Calculated properties

1. In8TeSSe6 (space group R3m, No. 160), (0001) plane strained biaxially by -2%: PBE+D3(BJ) strain normal to the (0001) plane 1.471 %
2. HfIrSi (space group P-62m, No. 189): r2SCAN energy of formation -1.13 eV per atom
3. 2H-Si0.5Ge0.5, under uniaxial strain of +1.2% in the [11-20] direction: HSE06 (remark: doubtful: the step to a band edge, which was taken from another method's bands, may not hold here) calculated smallest direct gap 0.923 eV
4. Ba2TiSnO6 (space group Fm-3m): r²SCAN0 calculated smallest direct gap 5.816 eV
5. Ru2PtNi (space group P3m1, No. 156): PET-OMat-S (machine-learned potential) (remark: without LO-TO splitting) top optical phonon 271 cm⁻¹
6. ordered TiS1.5Se0.5 (space group P3m1, No. 156), in the Mo2S3Se lattice: PBE+D3(BJ) density of states within about 0.2 eV of the Fermi level 0.366 states/eV per atom
7. CuPt-ordered GaP0.5As0.5 (space group R3m, No. 160): PET-OMat-S+D3(BJ) (machine-learned potential) bulk modulus 75 GPa
8. Ba2ZrTiO6 (space group P4mm, No. 99), (001) plane strained biaxially by -2.4%: PBE (remark: doubtful) hole mass (harmonic mean over directions) 1.354 m_e
9. ZnSiO3 (space group Imm2), started as Cm: r2SCAN energy relative to the Imm2 structure 0.00 meV/atom
10. GaAl2 (space group P-3m1, No. 164), under uniaxial strain of +1.5% in the [0001] direction: r2SCAN density of states within about 0.2 eV of the Fermi level 0.357 states/eV per atom, mean Fermi velocity 15.01 10⁵ m/s, energy relative to the unstrained cell 1.607 meV/atom, uniaxial stress, positive in tension 2.070 GPa
11. Li6CuZn (space group P-6m2, No. 187): r2SCAN density of states within about 0.2 eV of the Fermi level 0.372 states/eV per atom
12. Sc2Se2Te, 2D slab, in-plane strain: +2.4%, biaxial: PBE+SOC ionization potential 5.56 eV
13. YCu4Al8 (space group I4/mmm, No. 139), (100) plane strained biaxially by -1%: SevenNet-l3i5 (machine-learned potential) energy relative to the unstrained cell 1.611 meV/atom, mean in-plane stress, positive in tension -1.714 GPa
14. Ge5Si3 (space group P3m1): PBE (remark: without LO-TO splitting) top optical phonon 455 cm⁻¹
15. GeSi2 (space group P-3m1, No. 164): GFN1-xTB (tight binding) volume 22.8 Å³ per atom
16. boron nitride (BN), 2D slab, uniaxial Δa/a0 = +2.4% at fixed transverse dimensions, with a the shortest lattice vector: HSEsol electron affinity 0.93 eV
17. SnGeS4, sheet, on the lattice of SnGeSe4: HSE06+D3(BJ) electron affinity 5.67 eV
18. TaCu (space group C2/m), +1% biaxial strain in the (010) plane: PBE density of states within about 0.2 eV of the Fermi level 0.745 states/eV per atom, energy relative to the unstrained cell 1.926 meV/atom, mean in-plane stress, positive in tension 1.948 GPa
19. wurtzite gallium(III) arsenide (space group P6_3mc, No. 186), (0001) plane strained biaxially by -1.5%: RPBE volume 23.8 Å³ per atom [expt.: unstrained GaAs (F-43m): volume 22.59 Å³/atom (diffraction)]
20. HfTi4C2N3 (space group R3m), -0.5% biaxial strain in the (0001) plane: r2SCAN strain normal to the (0001) plane 0.259 %
21. WTaTe4 (space group P-6m2, No. 187), (0001) plane strained biaxially by +3%: rev-vdW-DF2 strain normal to the (0001) plane -1.823 %
22. ZrSi3 (space group I4/mmm, No. 139): PBEsol density of states within about 0.2 eV of the Fermi level 0.496 states/eV per atom
23. Hg3SSeTe (space group P3m1, No. 156), (0001) plane strained biaxially by +1.6%: PET-OMat-S (machine-learned potential) energy relative to the unstrained cell 3.384 meV/atom, mean in-plane stress, positive in tension 1.076 GPa
24. TiWO5 (space group Pmn2_1, No. 31): r2SCAN energy of formation -2.66 eV per atom